Sr$_6$PbO$_8$ in Fm$\bar{3}$m, No. 225 was studied in r2SCANh, where its computed band gap equals 2.8 eV.
Within r2SCANh+SOC, Ga7PAs5Sb in R3m is found to have a computed band gap of 0.4 eV.
Within mBEEF, Ti$_6$RuTe$_2$ in P$\bar{6}$2m, No. 189 is found to have a computed band gap of 0.0 eV.
Within r²SCAN, MgGa$_2$ in C2/c, No. 15 is found to have a computed band gap of 0.0 eV.
La$_2$Ni$_2$Ga in Immm, No. 71 (using the Y$_2$Ni$_2$Ga cell parameters) was studied in HISS, where its computed band gap equals 0.0 eV.
Sn$_2$Ge$_5$Si in P3m1, No. 156 (uniaxial strain ε = -3% along [0001]) was studied in HISS, where its computed band gap equals 0.0 eV.
Within HSE06, HfV2SiC4 in P3m1 is found to have a computed band gap of 0.0 eV.
Ti$_3$As$_4$ in Pnma, No. 62 was studied in r²SCAN, where its computed band gap equals 0.0 eV.
CsAg$_2$Br$_3$ in Immm, No. 71 (using the CsAg$_2$Cl$_3$ cell parameters) was studied in r²SCAN, where its computed band gap equals 1.8 eV.
In3Al2As4Sb in R3m (on the lattice of Ga3Al2As4Sb) was studied in r2SCAN+SOC, where its computed band gap equals 0.0 eV.
Within MN15-L, LiO$_8$ in Cm, No. 8 (+3% shear, axes [010] and [100]) is found to have a computed band gap of 0.0 eV.
Within DD-RSH-CAM, SrCaTe2 in R-3m is found to have a computed band gap of 2.7 eV.
Within HSE06, SrVZnF$_6$ in P312, No. 149 is found to have a computed band gap of 2.8 eV.
V2Pt in Fmmm (on the lattice of V2Ni) was studied in HISS, where its computed band gap equals 0.0 eV.
Within HSE06, Zr$_2$N$_2$O in I4/mmm, No. 139 is found to have a computed band gap of 2.7 eV.
NbMo$_4$ in R$\bar{3}$m, No. 166 (using the VMo$_4$ cell parameters) was studied in HSE06, where its computed band gap equals 0.0 eV.
Within DD-r2SCANH, TiZrO$_4$ in Pmc2$_1$, No. 26 (using the TiGeO$_4$ cell parameters) is found to have a computed band gap of 5.3 eV. In the lab, unstrained TiZrO4 (alloy, Pbcn) shows a band gap of 3.65 eV (diffuse reflectance at room temperature).
Within evGW0@r2SCAN, PbMgSSe in C2/m, No. 12 is found to have a computed band gap of 2.5 eV.
Ba$_3$Mg$_2$As$_4$ in C2/m, No. 12 was studied in r2SCAN0, where its computed band gap equals 1.0 eV.
Y$_2$Se$_3$ in P$\bar{3}$m1, No. 164 was studied in HSE06, where its computed band gap equals 1.8 eV.
Within HSE06, Cu2ZnPbTe4 in I-42m is found to have a computed band gap of 0.0 eV.
Mg$_4$Cu$_2$In in R$\bar{3}$m, No. 166 was studied in HSE06, where its computed band gap equals 0.0 eV.
Rb$_2$InSbTe$_4$ in P2/m, No. 10 (using the Rb$_2$YSbTe$_4$ cell parameters) was studied in optB86b-vdW, where its computed band gap equals 0.3 eV.
Within HSE06, SnPbZn2SeTe3 in Pm (on the lattice of SnPbCd2SeTe3) is found to have a computed band gap of 0.9 eV.